According to DFT (r2SCAN), tetragonal UThSb$_{2}$ (P4/mmm) has a mean atomic volume of 32.3 A^3/atom.

At the r²SCAN+D4 level, monoclinic Cd$_{3}$(OH)$_{6}$·2H$_{2}$O (C2/m) shows a mean atomic volume of 9.0 A^3/atom.

According to r²SCAN+rVV10, TaTe2Cl2 (P-1) has a mean atomic volume of 26.8 A^3/atom.

According to r²SCAN+rVV10, 3R-Nb$_{2}$CS$_{2}$ has a mean atomic volume of 15.9 A^3/atom. In experiments on it, the volume is 15.76 Å³/atom (diffraction).